Crystal, Symmetry, Case, Method, Remark, Result, measured
beta-Si3N4, P63/m, "(0001) surface, 5.8 Å film", r2SCAN meta-GGA, -, ionization energy 6.35 eV, -
rhombohedral AlIn3O6, R3, "V_Al^0, simulation box of 40 atoms", vdW-DF-C09, -, net spin moment of the cell 3 μB; largest spin moment on one atom 0.340 μB, -
Zn2BaAs2, -, "slab cut parallel to the (101) plane, ≈12-Å-thick layer, indices in the ordered crystal's lattice basis", GGA-PBE, -, ionization energy 4.39 eV, -
zincblende CdSe, -, "(110)-oriented surface, 8.6 Å thick layer", PET-OMAD-S (machine-learned potential), -, surface energy 0.33 J/m2, -
Nb2TaN3, -, "slab cut parallel to the (10-10) plane, t_film ≈ 7 Å, surface ∥ parent {11-20}_hex, As replacing the outermost N", GGA-PBEsol, -, work function 4.37 eV, -
monoclinic Al2NiCo, P2_1, -, GGA-PBEsol, -, lattice constant a 4.562 Å; lattice constant b 4.556 Å; lattice constant c 4.567 Å; density 6.003 g/cm³; mean distance to the nearest neighbour 2.377 Å; β of the conventional cell 90.23 °, -
hexagonal NbKS2, P6_3/mmc, "(11-20)-oriented surface, 6.8 Å thick layer", GGA-PBE, -, electron affinity 1.98 eV, -
trigonal MnLi2O2, P-3m1, "(0001)-oriented surface, 10.5 Å thick layer", PBEsol+U, -, net magnetic moment 1.00 μB/atom, -
C16 NiZr2, -, "(101)-oriented surface, 4.1 Å thick layer", PET-OMAD-S (machine-learned potential), -, surface energy 1.78 J/m2, -
orthorhombic MnP, Pnma, -, GGA-PBE, -, density of states within about 0.2 eV of the Fermi level 0.519 states/eV per atom; spin polarisation near the Fermi level -49.68 %; largest spin moment on one atom 1.434 μB, ordered moment 1.29 μB (for Mn)
orthorhombic SnHfO4, Cmmm, "(100)-oriented surface, 10.2 Å thick layer", GGA-PBE, doubtful: it includes the strain energy of another functional's geometry, surface energy 0.97 J/m2, -
MgZnGeO4, Imma, -, MACE-MPA-0 (machine-learned potential), -, bulk modulus 145 GPa, -
hexagonal Ga2TeSe, P-6m2, "V_Se^0, simulation box of 32 atoms", DFT-LDA, -, calculated gap between filled and empty levels 0.000 eV, -
rocksalt ScSb, Fm-3m, -, GGA-PBE, -, volume 25.4 Å³/atom, volume 25.05 Å³/atom (diffraction)
zinc-blende AlAs, F-43m, "(110) surface, 6.1 Å film", vdW-DF-C09, -, electron affinity 4.98 eV, "AlAs (zincblende, F-43m): electron affinity 3.5 eV (298 K)"
rhombohedral NbTaLiNaO6, R3, -, PW91, -, calculated widest gap near the Fermi level 3.213 eV; calculated gap between filled and empty levels 3.213 eV, -
orthorhombic Zr3HfCN3, Pmmm, "V_Hf^0, simulation box of 32 atoms", r2SCAN+SOC, -, density of states within about 0.4 eV of the Fermi level 0.226 states/eV per atom, -
Ga2Al2P3As, Cm, "(010) surface, 7.9 Å film", r2SCAN meta-GGA, -, ionization energy 5.72 eV, -
calcite-type MnCO3, -, "V_C^0, simulation box of 40 atoms", GGA-PBE, doubtful, calculated widest gap near the Fermi level 0.690 eV, -
Pt2Sn3, P63/mmc, -, GGA-PBEsol, -, lattice constant a 4.354 Å; lattice constant c 13.01 Å; density 11.61 g/cm³; mean distance to the nearest neighbour 2.722 Å; shortest distance between two atoms 2.685 Å, "a = 4.34, c = 12.96 Å (D5_b (Pt2Sn3 type))"
rhombohedral ZnCdGe2O6, R3, -, GGA-PBE, -, mean electron effective mass 0.22 m_e, -
TaNbS2Te2, P-6m2, "neutral Te vacancy, 24-atom cell", DFT-LDA, doubtful, density of states within about 0.4 eV of the Fermi level 0.647 states/eV per atom, -
MgCdF4, Cmmm, "(100) surface, 10.4 Å film", DFT-LDA, doubtful: it includes the strain energy of another functional's geometry, surface energy 0.87 J/m2, -
NbWMo, P3m1, "Pb substituting for Nb, 1 in 9", r2SCAN+SOC, doubtful: it includes the strain energy of another functional's geometry, substitution energy 2.72 eV, -